Computed values

Q: What does PBE give for rhombohedral LaAlO<sub>3</sub>?
A: The calculated largest energy gap near the Fermi level is 4.036 eV and the calculated HOMO-LUMO gap is 4.036 eV.
As measured, it has a band gap of 5.6 eV (perovskite).

Q: What does LDA give for TiZrSr<sub>2</sub>O<sub>6</sub> (100) (space group I4/m) (11.4 Å thick film) (remark: doubtful: it includes the strain energy of another functional's geometry)?
A: The surface energy is 1.25 J/m^2.

Task: estimate the PBE result for the (110) surface of zinc-blende GaP (space group F-43m) (3.8 Å film).
Answer: VBM depth below vacuum 5.49 eV
Measurements on the (110) surface of GaP (F-43m) find an ionisation energy of 6.01 eV ((110) face).

Q: What does PBE give for NbTi<sub>2</sub>Zr<sub>2</sub>N<sub>5</sub> (010) (space group Immm) (8.8 Å thick film) (remark: doubtful: it includes the strain energy of another functional's geometry)?
A: The surface energy is 1.18 J/m^2.

Task: estimate the PBEsol result for CsCl-type MnV (110) (6.1 Å thick film) (remark: doubtful).
Answer: work function φ 4.86 eV

Task: estimate the PBE+D3(BJ)-ATM result for Ta substituting for Sn in SnSSe (space group P-3m1) (under -0.8% of biaxial strain in the (0001) plane (on the ordered crystal's own axes), 12.5% Ta).
Answer: calculated HOMO-LUMO gap 0.000 eV

Task: estimate the EAM (force field) result for CsCl-type PdMg (110) (space group Pm-3m) (4.5 Å thick film).
Answer: surface energy 0.53 J/m^2

Task: estimate the RPBE result for Ga<sub>3</sub>P<sub>2</sub>As (010) (space group Imm2) (5.9 Å thick film).
Answer: calculated E<sub>gap</sub> 0.35 eV

Task: estimate the r2SCAN result for Bi substituting for Zr in perovskite BaZrS3 (space group Pnma) (12.5% Bi).
Answer: cell length a 7.175 Å, unit-cell parameter b 10.07 Å, lattice parameter c 7.065 Å, average bond length at the dopant site (6 nearest neighbors) 2.683 Å and ΔV<sub>atom</sub>/V<sub>atom</sub> 1.456 %

Q: What does r2SCAN+rVV10 give for SnTi<sub>3</sub>S<sub>8</sub> (space group P-3m1)?
A: The DOS within ~0.4 eV of E<sub>F</sub> is 0.113 states/eV per atom.

Q: What does revPBE give for MoGeSi (110) (space group I4mm) (4.6 Å thick film) (remark: doubtful: it includes the strain energy of another functional's geometry)?
A: The surface energy is 1.72 J/m^2.

Q: What does r2SCAN give for a neutral Sc vacancy in Y2ScAlO6 (space group R-3) (40-atom cell)?
A: The mean outward NN displacement Δr around the defect is 0.128 Å and the displacement d<sub>max</sub> of the most displaced host atom is 0.404 Å.

Task: estimate the SevenNet-0 (machine-learned potential) result for a neutral Ru vacancy in ScRu (space group R-3m) (under +2% of biaxial strain in the (111) plane, 32-atom cell, Sc-rich).
Answer: formation energy 0.31 eV

Task: estimate the MACE-MPA-0 (machine-learned potential) result for the Ga<sub>Si</sub> defect (site 2 of 2) in 4H-carborundum (space group P6<sub>3</sub>mc) (site fraction 1/16).
Answer: ΔE<sub>sub</sub> 1.60 eV

Task: estimate the LDA result for PtCs<sub>2</sub>H<sub>3</sub>F<sub>3</sub> (space group Fmm2).
Answer: calculated E<sub>gap</sub> 2.27 eV

Task: estimate the PBEsol result for AlGaSc<sub>2</sub>N<sub>4</sub> (110) (space group P4/mmm) (4.3 Å thick film).
Answer: electron affinity (EA) 3.26 eV

Q: What does PBEsol give for the Bi<sub>Te</sub> defect (site 1 of 2) in SnGe<sub>2</sub>SeTe<sub>2</sub> (space group Cm) (site fraction 1/8) (remark: doubtful: it relaxed to a cell whose proportions differ from the given one's by over 8%)?
A: The ΔE<sub>sub</sub> is 0.87 eV.

Q: What does PBEsol give for Al2InGaN3As (space group #38) (remark: doubtful: the k-mesh, or the interpolation on it, may be too coarse)?
A: The DOS within ~0.4 eV of E<sub>F</sub> is 0.085 states/eV per atom.

Q: What does PBEsol give for a (100) film of RuO2 (about 11 Å thick, with Se for the outermost O)?
A: The work function φ is 5.05 eV.

Q: What does PBEsol give for titanium(IV) oxide-II (010) (8.4 Å thick film) (remark: doubtful: it includes the strain energy of another functional's geometry)?
A: The surface energy is 1.02 J/m^2.
In the lab, TiO2 (rutile, P42/mnm) shows a mean surface energy of 2.2 J/m² (calorimetry).

Task: estimate the PBE result for rock-salt hafnium(III) nitride (110) (space group Fm-3m) (6.4 Å thick film).
Answer: DOS within ~0.2 eV of E<sub>F</sub> 0.435 states/eV per atom

Task: estimate the PBEsol result for Al substituting for Si (site 3 of 5) in W3Mo2Si10 (space group C2/m) (10% Al).
Answer: DOS within ~0.4 eV of E<sub>F</sub> 0.209 states/eV per atom

Q: What does PBE+D3(BJ) give for an ultrathin sheet of Sn<sub>2</sub>HfS<sub>5</sub>Se (space group Cm) (2 layers thick)?
A: The electron affinity (EA) is 5.57 eV.

Q: What does r2SCAN give for Zr3Ti2VC6 (space group C2/m)?
A: The DOS within ~0.4 eV of E<sub>F</sub> is 0.240 states/eV per atom.